Computed values

(001) Cs2CaF4 surface (I4/mmm), 14.7 Å thick layer / HSEsol / calculated smallest direct gap 6.930 eV
LiSr4Ta3O12 (Im-3m) / mBEEF / calculated band gap 3.28 eV
(110) Nb2WMo6 surface (C2/m), 8.4 Å thick layer / HSE03 / work function 3.95 eV
CaTiP2O8 (C2/m), silicon dopant on a phosphorus site, 1/6 substitution / DFT (r2SCAN) / calculated widest gap near the Fermi level 2.235 eV / calculated gap between filled and empty levels 0.666 eV
(100) YTaO4 surface (I4_1md), 10.4 Å thick layer / vdW-DF-cx / calculated band gap 2.78 eV; vs experimental value: YTaO4 (P2/c): optical gap 5.1 eV (at an unstated temperature, from absorption and luminescence, on a powder)
PtTeSe4, neutral selenium vacancy (next to 1 Pt and 2 Te) in a sheet, 36-atom simulation cell / HSEsol / calculated widest gap near the Fermi level 1.064 eV / calculated gap between filled and empty levels 1.064 eV
hexagonal ZnIn2S4 (P-3m1), arsenic dopant on a sulfur site (site 1 of 4), 1/24 substitution / optPBE-vdW (remark: doubtful: the moment doesn't fit the electron count, so bands are partly filled on this k-mesh) / calculated gap between filled and empty levels 0.000 eV
(100) Ca2MoO5 surface (C2), 4.3 Å thick layer / hybrid DFT (HSE06) / calculated smallest direct gap 4.012 eV
Rh3Bi2S2 (I213), neutral H interstitial, 28-atom cell, from the pure elements / hybrid DFT (HSE06) (remark: doubtful: it includes the strain energy of another functional's geometry) / formation energy 0.03 eV
(101) tetragonal Ag2CdI4 surface (I-42m), 17.0 Å thick layer / HISS / calculated smallest direct gap 3.597 eV
NaAu3TiTe4 (P-43m), Se substituting for Te, 1 in 16 / DFT (PBEsol) / substitution energy -0.39 eV
ordered Mg0.125Zn0.875O (C2/m), neutral oxygen vacancy (site 2 of 4), supercell size: 48 atoms, reference: pure elements / DFT (PBEsol) / formation energy 4.39 eV